Computed values

| compound | space group | system | theory | remark | result | expt. |
|---|---|---|---|---|---|---|
| IrTaSi₂(010) surface | Pmn2₁, #31 | 11.2 Å thick | PBEsol | - | work function φ 4.39 eV | - |
| SnCuO₂ | P4mm, #99 | 2D slab, 1 ML | PBEsol | doubtful | N(E) within ~0.2 eV of EF 0.279 states/eV per atom | - |
| SiTiN₂ | R-3m, #166 | - | LDA | - | N(E) within ~0.2 eV of EF 0.149 states/eV per atom | - |
| Al₄TeSeS₂ | - | 2D slab | MS2 | - | computed band gap 1.83 eV | - |
| Sc₂MgN₂F₂ | F-43m, #216 | - | PBE | - | cell volume per atom 13.5 Å³ per atom | - |
| monoclinic GaAlO₃(100) surface | - | 20.9 Å thick | HSE06@PBE | - | computed band gap 4.27 eV | GaAlO3 (alloy, R-3c): band gap = 6.45 eV (film, XPS energy-loss onset) |
| fluorite CdF2 | Fm-3m | - | PBEsol | - | cell volume per atom 13.1 Å³ per atom | volume = 13.03 Å³/atom (diffraction) |
| Pd₂GeSi(100) surface | Pmn2₁, #31 | 5.2 Å thick | PBEsol | - | surface energy 1.39 J m⁻² | - |
| theta-alumina(110) surface | - | 11.4 Å thick | HSE06@PBE | - | computed minimum direct band gap 5.042 eV | bulk Al2O3 (α, corundum, R-3c): band gap = 8.75 eV |
| Zr₅CN₄ | C2/m, #12 | neutral N-site vacancy (site 2 of 2), 30-site supercell | r2SCAN | - | mean radial displacement of the defect's first coordination shell (positive outward) 0.068 angstrom; maximum host-atom displacement Δr_max 0.086 angstrom | - |
| strontium | - | (311)-cut slab, roughly 8 angstroms thick | LDA | - | N(E) within ~0.2 eV of EF 1.438 states/eV per atom | - |
| marcasite-type ruthenium diarsenide | Pnnm, #58 | - | PBE | - | cell volume per atom 17.2 Å³ per atom | volume = 16.61 Å³/atom (diffraction) |
| InAl₅Ga₆As₃Sb₉ | Cm, #8 | - | r2SCAN | - | mean interatomic distance between aluminum and its 4 nearest neighbouring atoms 2.619 angstrom; mean interatomic distance between indium and its 4 nearest neighbouring atoms 2.735 angstrom | - |
| 3R-RhCuO₂ | - | Mn substituting for Rh, site fraction 1/7 | LDA+U | - | largest local magnetic moment (spin contribution) 3.957 Bohr magnetons | - |
| Ga₂CuLiS₄ | I-42m, #121 | neutral Cu-on-Ga antisite defect, relative to the pure elements, supercell of 32 atoms | PET-OMat-S (machine-learned potential) | - | defect formation energy 2.00 eV | - |
| monoclinic gallium(III) selenide(010) surface | - | 11.7 Å thick | HSE06@PBE | - | computed minimum direct band gap 2.259 eV | bulk Ga2Se3 (β, Cc): band gap = 1.98 eV (300 K, electrical) |